{"compound": "Pt₄Au₂Ag₃", "space_group": "C2/m", "method": "DFT-PBEsol", "atomic volume [Å^3/atom]": 16}
{"compound": "TaFe2B4", "space_group": "Immm", "method": "PET-OMat-S (machine-learned potential)", "remark": "without LO-TO splitting", "highest phonon wavenumber at q = 0 (without LO–TO splitting) [cm-1]": 810}
{"compound": "Cs₂HfBr₅I", "space_group": "I4mm", "method": "M11", "strong-absorption edge at α = 10 × 10⁴ cm⁻¹ [eV]": 8.869, "589 nm reflectivity [%]": 5.993, "real part of the complex refractive index at 589 nm": 1.648, "optical constant k at λ = 589 nm": 0.000, "real part of the complex refractive index at 193 nm": 1.786, "optical constant k at λ = 193 nm": 0.000}
{"compound": "TiAu₂", "space_group": "P6/mmm", "method": "DFT-r2SCAN", "ΔEf [eV atom⁻¹]": -0.3}
{"compound": "LaMnPd", "space_group": "Pnma", "method": "DFT-PBE", "atomic volume [Å^3/atom]": 22}
{"compound": "bcc columbium", "system": "+3.6% shear strain between [110] and [001]", "method": "vdW-DF-C09", "remark": "doubtful: differences from other cells or methods may come from unequal k-meshes, smearings or other settings", "strain energy Es [meV atom⁻¹]": 1.185, "shear stress σs [GPa]": 0.616}
{"compound": "ZrCo₅", "space_group": "F4̄3m", "method": "DFT-PBEsol", "remark": "without LO-TO splitting", "highest phonon wavenumber at q = 0 (without LO–TO splitting) [cm-1]": 376}
{"compound": "YGaCO", "space_group": "R-3m", "method": "DFT-r2SCAN", "conduction-band effective mass [mₑ]": 0.53}
{"compound": "Pb2ZnReO6", "space_group": "I4/m", "method": "OFR2", "net magnetization [Bohr magnetons per atom]": 0.1}
{"compound": "trinickel aluminide", "space_group": "I4/mmm", "method": "BEEF-vdW", "longitudinal acoustic velocity (polycrystalline average) [km/s]": 5.959, "transverse sound velocity vt of the polycrystalline aggregate [km/s]": 2.998, "ΘD (elastic) [K]": 443.2, "expt.": "Ni3Al (Pm-3m): Debye temperature = 360 K (X-ray diffraction)"}
{"compound": "copper germanium selenide", "space_group": "Cm", "system": "on the lattice of Cu2GeS3", "method": "DFT-PBEsol", "DOS within ~0.4 eV of EF [states/eV per atom]": 0.353}
{"compound": "Cu₂InGaTe₄", "space_group": "Fmm2", "method": "MS1", "remark": "doubtful: the gap is so narrow that the bands may be crossed or inverted", "computed energy gap [eV]": 0.1, "expt.": "Cu2InGaTe4 (alloy, I-42d): band gap = 1.27 eV (film, optical absorption)"}
{"compound": "CrPd₃", "space_group": "I4/mmm", "system": "-0.8% biaxial strain in the (001) plane", "method": "WC", "net magnetization [Bohr magnetons per atom]": 0.7}
{"compound": "CaTaNO₂", "space_group": "I4/mcm", "method": "sX-LDA", "atomic volume [Å^3/atom]": 12}
{"compound": "KCrS2O8", "space_group": "P-3", "method": "DD-r2SCANH", "highest spin magnetic moment among all atomic sites [Bohr magnetons]": 2.883}
{"compound": "Y₂Re₂CSi₂", "space_group": "C2/m", "system": "at 6 GPa", "method": "DFT-r2SCAN", "DOS within ~0.2 eV of EF [states/eV per atom]": 0.507}
{"compound": "GeBi2Te4", "space_group": "R-3m", "system": "-1.2% uniaxial strain along [11-20]", "method": "DFT (LDA)", "atomic volume [Å^3/atom]": 31, "expt.": "unstrained GeBi2Te4 (R-3m): volume = 29.61 Å³/atom (diffraction)"}
{"compound": "NbMnAl", "space_group": "P6₃/mmc", "system": "spins alternating (11-20) planes", "method": "MS0", "remark": "doubtful: it includes the strain energy of another functional's geometry", "total energy relative to the ferromagnetically initialized calculation [meV per Mn atom]": 148.1}
{"compound": "A15 V₃Pd", "method": "PET-OMat-S (machine-learned potential)", "longitudinal acoustic velocity (polycrystalline average) [km/s]": 5.995, "transverse sound velocity vt of the polycrystalline aggregate [km/s]": 3.025, "ΘD (elastic) [K]": 420.5}
{"compound": "TaNb2Si6", "space_group": "I212121", "system": "I212121 order with 33% unlike pairs", "method": "r2SCAN+rVV10", "atomic volume [Å^3/atom]": 14}
{"compound": "CdSn₂ZnO₄", "space_group": "Imm2", "method": "r2SCAN+D3(BJ)", "computed minimum direct band gap [eV]": 1.151}
{"compound": "BaAl₂TiO₆", "space_group": "P4/mmm", "method": "DFT-PBEsol", "atomic volume [Å^3/atom]": 10}
{"compound": "K₂ZrCl₄Br₂", "space_group": "I4/m", "method": "DFT-r2SCAN", "compression modulus [GPa]": 13}
{"compound": "D019 Co₃Pt", "system": "spins parallel", "method": "WC", "atomic volume [Å^3/atom]": 12}
{"compound": "Nb₂Mo₂AgCu₃", "space_group": "P4mm", "system": "+1.6% biaxial strain in the (001) plane", "method": "DFT-r2SCAN", "DOS within ~0.2 eV of EF [states/eV per atom]": 0.729, "strain energy Es [meV atom⁻¹]": 6.905, "average in-plane stress (σxx + σyy)/2 (tensile > 0) [GPa]": 4.741}
{"compound": "VWB₄", "space_group": "Pmma", "method": "r2SCAN+rVV10", "atomic volume [Å^3/atom]": 8}
{"compound": "RhCu2Al4", "space_group": "Cmmm", "system": "-1% biaxial strain in the (001) plane", "method": "DFT-PBEsol", "DOS within ~0.2 eV of EF [states/eV per atom]": 0.247, "average in-plane stress (σxx + σyy)/2 (tensile > 0) [GPa]": -2.788}
{"compound": "Co₃RuAg₆Cu₆", "space_group": "Pm", "system": "+1% uniaxial strain along [100]", "method": "DFT-PBEsol", "DOS within ~0.4 eV of EF [states/eV per atom]": 0.702, "degree of spin polarisation around EF [%]": -46.36, "highest spin magnetic moment among all atomic sites [Bohr magnetons]": 1.749, "strain energy Es [meV atom⁻¹]": 0.650, "σ_uniaxial (tensile > 0) [GPa]": 1.619}
{"compound": "SnSi₅N₈", "space_group": "Pm", "method": "DFT-r2SCAN", "computed energy gap [eV]": 3.6}
{"compound": "C₁₀H₉NO₂", "space_group": "P2₁", "system": "at 2 GPa", "method": "HSE06+D3(BJ)", "computed minimum direct band gap [eV]": 3.921}
{"compound": "CdBiSeS", "space_group": "R3m", "method": "DFT-r2SCAN", "atomic volume [Å^3/atom]": 25}
{"compound": "Ti₆ZnSn", "space_group": "P4/mmm", "system": "-3% uniaxial strain along [001]", "method": "DFT-r2SCAN", "computed energy gap [eV]": 0.0}